Calculated properties

zinc indium selenide (ZnIn2Se4) [No. 111] | HSE | calculated band gap: 1.8 eV; vs experiment: ZnIn2Se4 (I-4): band gap = 1.82 eV
potassium gold arsenide (K3Au3As2) [No. 166], neutral K_{Au}, 32 atoms/cell | r²SCAN | mean outward shift of the defect site's first shell of neighbours: 0.479 Å | largest shift of a host atom: 0.507 Å
Lu5Tl3 intermetallic [No. 193] | GAM | density of states within about 0.4 eV of the Fermi level: 1.024 states/eV per atom
SrEuMg2Bi4 intermetallic [No. 63] | MACE-MPA-0 (machine-learned potential) | volume: 32 Å³ per atom
beta-RbCrCl3(100) surface [No. 12], 12.0 Å thick layer | HSE (remark: not the ground state; doubtful: the cells may differ in a second way, such as a distortion that only some of them made, so their differences needn't come from the stated change) | calculated band gap: 3.1 eV
RbGeSbBr6(11-20) surface [No. 149], 10.8 Å thick layer | r²SCAN | ionization energy: 6.5 eV
BaMg2Au4Zn intermetallic [No. 166] | PET-OMAD-S (machine-learned potential) | shear modulus (Hill average): 19.07 GPa | Young's modulus (Hill average): 51.99 GPa | elastic constant C11: 102.3 GPa | elastic constant C12: 55.50 GPa | elastic constant C13: 43.27 GPa | elastic constant C33: 85.61 GPa
MgZn3Se3Te(11-20) surface [No. 156], 4.1 Å thick layer | HSE | surface energy: 0.3 J/m²
LaYAl2 intermetallic [No. 123], Ga_{Al}, 1/16 substitution | HSE | density of states within about 0.4 eV of the Fermi level: 0.352 states/eV per atom
BaAg2O2 [I41/amd] | MACE-MPA-0 (machine-learned potential) | volume: 20 Å³ per atom
C15 TaV2 [No. 227], Zn_{V}, 1/16 substitution | r²SCAN | density of states within about 0.4 eV of the Fermi level: 0.887 states/eV per atom
BaSrRhGe [R3m], (11-20) surface, 4.3 Å film | r²SCAN+SOC | surface energy: 0.6 J/m²
indium gallium aluminum nitride (InGa3Al2N6) [No. 157], (10-10) face, 4.8 Å thick layer | N12-SX | calculated band gap: 2.7 eV
Pd5Al6 intermetallic [No. 12], Zn_{Al} (12-fold site), 1/30 substitution | PET-OMat-S (machine-learned potential) | substitution energy: 0.5 eV
vanadium oxide (V2O3) [No. 12], (100) face, 9.9 Å thick layer | HSEsol | calculated band gap: 0.0 eV; vs experiment: bulk V2O3 (monoclinic, C2/c): optical gap = 0.66 eV (low-temperature insulating phase)
zirconium titanium silicide (ZrTiSi) [No. 157] | DFT-LDA | density of states within about 0.4 eV of the Fermi level: 0.815 states/eV per atom
YAg5 intermetallic [No. 216], Zn_{Ag} (6-fold site), 1/20 substitution | r²SCAN | density of states within about 0.4 eV of the Fermi level: 0.456 states/eV per atom
sodium lithium chromium oxide (NaLi2CrO4) [No. 121], (100) face, 10.0 Å thick layer | WC | density of states within about 0.2 eV of the Fermi level: 0.372 states/eV per atom | spin polarisation near the Fermi level: 100 % | largest spin moment on one atom: 0.968 μB
Ta4Al5 intermetallic [No. 139], (100) face, 8.8 Å thick layer | GGA-PBEsol | calculated band gap: 0.0 eV
GaTaO4 [Pbcn], (010) surface, 17.4 Å film | r²SCAN+D3(BJ) | electron affinity: 3.8 eV
zirconium titanium niobium nitride (Zr2Ti3NbN6) [No. 25], neutral Ti_{Zr} (site 2 of 2), 48-atom cell, μi = μi(pure element) | GGA-PBEsol | formation energy: -0.1 eV
cubic PdSe2, Pb_{Pd}, 25% Pb substitution | r²SCAN | calculated gap between filled and empty levels: 0.000 eV
B8N3P4As [No. 25] | GGA-PBEsol | formation energy: -0.3 eV per atom
Cd3Zn2S3Se2(100) surface [No. 44], 8.1 Å thick layer | DFT-LDA | electron affinity: 4.4 eV